Simulation summary

Within PBE+D3(BJ), GeF2 in Pnma (-1.5% biaxial strain in the (001) plane) is found to have a largest Ge–ligand distance in the first coordination shell of 1.988 Å and a strain component in the direction normal to (001) of 1.328 %.
Within PBE+D3(BJ), ordered In0.25Ga0.75Se in P3m1 (-1.5% isotropic strain within the (0001) plane) is found to have a frequency of the lowest Γ-point optical mode (negative values denote imaginary frequencies) of 20.53 cm-1.
Within PBEsol, Cu2InGaO4 in P-3m1 is found to have an average volume per atom of 12 A^3/atom.
Al2Cu in P-3m1 (+2% biaxial strain in the (0001) plane, other dimensions held) was studied in PBEsol, where its density of states N(E) averaged over approximately E_F ± 0.2 eV equals 0.236 states/eV per atom, its Fermi-surface average of v_F equals 10.23 10⁵ m/s and its half-trace of the in-plane stress tensor (compression negative) equals 4.204 GPa.
Within PBE, Hf2N2O in Cmc21 is found to have an average volume per atom of 20 A^3/atom.
Within LAK, Pd2FeCo in Pmm2 (lattice parameters set to Mn2FeCo values) is found to have a magnetic moment of 1.3 μB/atom.
Within r²SCAN, CuAlO2 in P4mm is found to have a density of states N(E) averaged over approximately E_F ± 0.2 eV of 0.242 states/eV per atom and a Fermi-surface average of v_F of 1.588 10⁵ m/s.
Within SevenNet-l3i5 (machine-learned potential), CuInF4 in Cmmm is found to have a formation enthalpy of -2.0 eV atom⁻¹.
Within r²SCAN, Rb5NaSe3 in P-62m is found to have an average volume per atom of 41 A^3/atom.
As measured, SnSe2 (P-3m1) has a static permittivity of 10 (along c, infrared reflectivity). 1T-SnSe2 in P-3m1 was studied in PBE+D3(BJ) (remark: doubtful), where its static dielectric constant κ equals 22.
When unstrained K2SiF6 (Fm-3m) is measured, the optical gap is 9.6 eV (powder, 7.3 K, exciton peak in synchrotron VUV luminescence excitation spectrum). cubic K2SiF6 (-0.8% [001] uniaxial strain) was studied in HSE06@PBE, where its calculated band gap E_g equals 9.5 eV.
CaGa2As2 in R-3m (-2% uniaxial strain along [11-20]) was studied in PET-OMAD-S (machine-learned potential), where its frequency of the lowest Γ-point optical mode (negative values denote imaginary frequencies) equals 71.64 cm-1.
As measured, SnO2 (P42/mnm) has a volume of 11.91 Å³/atom (diffraction). Within MACE-MPA-0 (machine-learned potential), SnO2 in P3221 is found to have an average volume per atom of 19 A^3/atom.
In experiments on unstrained CrSb2 (I4/mcm), the saturation moment per atom is 0.4 μB (saturation moment). Within vdW-DF-C09, marcasite-type CrSb2 (lattice parameters set to NiSb2 values) is found to have a magnetic moment of 0.9 μB/atom.
Within PBEsol, Ru3Co6Cu5 in P3m1 is found to have a length of lattice vector a of 2.555 Å, a unit-cell edge length c of 28.48 Å, a crystal density of 10.05 g/cm3 and a mean nearest-neighbour distance of 2.478 Å.
Within PBEsol, tetragonal BaNi2As2 (-1.2% [110] uniaxial strain) is found to have an average lateral strain of 0.518 %.
Within PBEsol, ZnAl in Cm (+1% biaxial strain in (001), no Poisson relaxation) is found to have a density of states N(E) averaged over approximately E_F ± 0.2 eV of 0.317 states/eV per atom.
P2TaNbO8 in Pm was studied in PBEsol, where its average volume per atom equals 13 A^3/atom.
MgLa2O4 in I4/mmm (+2.4% [110] uniaxial strain) was studied in PBE, where its strain energy per atom equals 3.970 meV per atom and its uniaxial stress (tension positive) equals 3.827 GPa.
Within SevenNet-0 (machine-learned potential), hexagonal diamond Si in P63/mmc (+2.4% isotropic strain within the (0001) plane) is found to have a strain energy per atom of 12.77 meV per atom and a half-trace of the in-plane stress tensor (compression negative) of 3.978 GPa.
CsBr in Pm-3m (on the lattice of CsCl) was studied in PBEsol, where its mean nearest-neighbour distance equals 3.521 Å and its mean Br-site bond distance (CN = 8) equals 3.521 Å.
Ni2CuSn in Ama2 (-0.5% isotropic strain within the (001) plane) was studied in PBEsol, where its length of lattice vector a equals 4.215 Å, its lattice constant b equals 9.176 Å, its unit-cell edge length c equals 5.280 Å, its crystal density equals 9.745 g/cm3, its mean nearest-neighbour distance equals 2.533 Å and its shortest Cu–X distance (X in the first shell) equals 2.508 Å.
Ta2Nb2CN3 in P4/mmm (at 4 GPa) was studied in PBE, where its calculated band gap E_g equals 0.0 eV.
Fe3PtNi8 in Pmmm was studied in MACE-MPA-0 (machine-learned potential), where its formation enthalpy equals -0.1 eV atom⁻¹.
ordered Sn0.125Si0.375Ge0.5 in Amm2 (uniaxial ε_[010] = +2.4%, ε_⊥ = 0) was studied in optB88-vdW, where its calculated band gap E_g equals 0.0 eV.
Within LDA, Ga2B2N3As in Pmm2 (at 6 GPa) is found to have an average volume per atom of 12 A^3/atom.
HfTaC2 in P4/mmm was studied in PW91, where its average volume per atom equals 12 A^3/atom.
Experimentally, unstrained Ni3S2 (R32) has a volume of 13.60 Å³/atom (diffraction). Ni3S2 in R32 (-2.4% uniaxial strain along [11-20]) was studied in MS2, where its average volume per atom equals 13 A^3/atom.
RuNiAl2 in P4/mmm (-1% [100] uniaxial strain) was studied in WC, where its density of states N(E) averaged over approximately E_F ± 0.2 eV equals 0.359 states/eV per atom, its Fermi-surface average of v_F equals 5.241 10⁵ m/s, its strain energy per atom equals 0.795 meV per atom and its uniaxial stress (tension positive) equals -2.351 GPa.
Within PBE, CdZn5S4Se2 in P3m1 (remark: without LO-TO splitting) is found to have a highest-frequency Γ mode without LO–TO splitting of 324 cm-1.
Within MACE-MPA-0 (machine-learned potential), Sr2TiZrSe6 in P4/mmm is found to have an average volume per atom of 27 A^3/atom.
Within r²SCAN, simple cubic Bi is found to have a density of states N(E) averaged over approximately E_F ± 0.2 eV of 0.515 states/eV per atom and a Fermi-surface average of v_F of 17.77 10⁵ m/s.